| Compound | Space group | System | measured | Theory | Result |
|---|---|---|---|---|---|
| RbKAgAs | P2₁/m | - | - | DD-PBE0 | calculated smallest valence-to-conduction band gap at the same k-point 2.072 eV |
| GaAl₂N₃ | P4/nmm | - | GaAl2N3 (alloy, P63mc): band gap 4.87 eV (film, optical transmittance and reflectance) | HSE06 hybrid DFT | calculated electronic band gap 3.8 eV |
| ZrNi2P2 | I4/mmm | +0.5% biaxial strain in the (100) plane | - | HSE06 hybrid DFT | electronic density of states near the Fermi level (within about 0.2 eV) 0.180 states/eV per atom; strain-induced change in total energy 0.725 meV atom⁻¹; average of the two in-plane principal stresses (tension taken as positive) 1.836 GPa |
| NiWF₆ | R3̄ | - | - | HSE12s | V/N 14 A^3/atom |
| YTaAl₄ | F4̄3m | at the lattice parameters of ScTaAl₄ | - | SCAN | electronic density of states near the Fermi level (within about 0.2 eV) 0.272 states/eV per atom |
| SiO₂ | P6₃22 | uniaxial [0001] strain of +0.8% | unstrained SiO2 (P42/mnm): optical gap 8.75 eV (single crystal, 290 K, optical absorption threshold) | r2SCAN meta-GGA | calculated smallest valence-to-conduction band gap at the same k-point 6.237 eV |
| V2Ga | I4/mmm | - | - | PBEsol+DMFT | highest long-lived on-site d-electron moment in the paramagnetic (PM) phase 0.306 μ_B; maximum instantaneous local moment of a d shell 1.905 μ_B; quasiparticle mass enhancement factor m*/mb 1.351 |
| CaClI | C2/m | at 0.5 GPa | - | PBE0 | calculated smallest valence-to-conduction band gap at the same k-point 6.243 eV |
| Rb2BaMgSb2 | P-4m2 | - | - | DFT (PBEsol) | lowest optical phonon frequency at Γ (imaginary shown as negative) 39.01 cm⁻¹ |
| Ta₂NbMoP₄ | Pmm2 | - | - | DFT (PBEsol) | electronic density of states near the Fermi level (within about 0.2 eV) 0.357 states/eV per atom; Voigt–Reuss–Hill shear modulus 134.7 GPa; Young's modulus E in the Hill approximation 334.4 GPa; Poisson's ratio (Voigt–Reuss–Hill average) 0.242; polycrystalline longitudinal sound velocity 6.540 km/s; aggregate shear-wave velocity VS 3.817 km/s |
| YBiO₄ | C2/c | - | - | HSE06 hybrid DFT | calculated smallest valence-to-conduction band gap at the same k-point 2.563 eV; mh* (harmonic average over directions) 4.104 m₀ |
| BaZnSi₃ | I4mm | at the lattice parameters of BaZnAl₃ | - | WC | electronic density of states near the Fermi level (within about 0.2 eV) 0.444 states/eV per atom |
| RuIr₃ | I4/mmm | - | - | DFT (PBEsol) | electronic density of states near the Fermi level (within about 0.2 eV) 0.896 states/eV per atom; Fermi-surface average of vF 6.486 10⁵ m/s; ħω_p (directional average) 10.05 eV; ħω_p,ab 10.10 eV; c-axis Drude plasma frequency 9.931 eV; directionally averaged resistivity–mean free path product 3.929 10⁻¹⁶ Ω m² |
| Mo₆CuAl | Pm3̄ | - | - | HSE06 hybrid DFT | formation energy per atom 0.0 eV per atom |
| Cs2AgAuTe2 | P-6m2 | -0.5% uniaxial strain along [0001] | - | r2SCAN meta-GGA | V/N 37 A^3/atom |
| Ag3ZnIn2 | P4/mmm | on the lattice of Mg3ZnIn2 | - | rMS-RPBEl | electronic density of states near the Fermi level (within about 0.2 eV) 0.326 states/eV per atom |
| wurtzite InN | P63mc | -2.4% uniaxial strain along [11-20], other dimensions held | unstrained InN (P63mc): band gap 0.7 eV (approximate) | mBJ | calculated smallest valence-to-conduction band gap at the same k-point 0.823 eV |
| TiMo₃B₄ | Pmm2 | - | - | optB86b-vdW | V/N 10 A^3/atom |
| Ag₂CdGeS₂TeSe | P1 | - | - | HSE06 hybrid DFT | formation energy per atom -0.4 eV per atom |
| Sn4Si3C | P3m1 | +2.25% biaxial strain in the (0001) plane, other dimensions held | - | r2SCAN meta-GGA | electronic density of states near the Fermi level (within about 0.2 eV) 0.086 states/eV per atom; strain-induced change in total energy 12.43 meV atom⁻¹; average of the two in-plane principal stresses (tension taken as positive) 3.452 GPa |
| TiRhPt | P6₃/mmc | - | - | PET-MAD-S 1.6 (machine-learned potential) | V/N 15 A^3/atom |
| Ba₄SeS₂Te | Pmmm | uniaxial [001] strain of +0.5% | - | N12 | V/N 36 A^3/atom |
| SnHgS₂ | R3m | - | - | DFT (PBEsol) | V/N 25 A^3/atom |
| Ba₂CaTe₃ | P3̄m1 | - | - | DFT-LDA | formation energy per atom -1.7 eV per atom |